Calculated properties

BiI₂ [I4/mmm] by PBE+D3(BJ) => atomic volume 33.6 Å^3/atom
Tl₅Cl₄I [P4/mmm] by WC (remark: doubtful) => electron band mass 0.28 m0
ScSbSe₃, 2D form by PBEsol => average nearest-neighbor distance 2.709 Å, z_max − z_min of the atomic positions 6.511 Å, a 3.920 Å, mean first-shell distance ⟨R⟩ for the Se site 2.794 Å
Ba₂CaHf₃O₉ [Amm2], uniaxially strained by +2.4% along [100], zero transverse strain by PET-OMAD-S (machine-learned potential) => strain energy Es 7.535 meV/atom, uniaxial tensile stress (negative in compression) 6.904 GPa
TaNbC₂ [R-3m], ε_[0001] = +0.75%, uniaxial by PW91 => calculated energy gap 0.00 eV
B1 lead telluride by GW (G0W0 from PBE) => calculated energy gap 1.02 eV; vs lab value: band gap 0.19 eV (rock salt, 4 K, earlier experiment)
Fe₆CoPt [P4/mmm] by MACE-MPA-0 (machine-learned potential) => atomic volume 12.4 Å^3/atom
Ni₄AuCuSn₂ [R-3m], (10-10)-plane biaxial strain: -3.6% by r2SCAN => DOS near EF (about ±0.2 eV) 0.583 states/eV per atom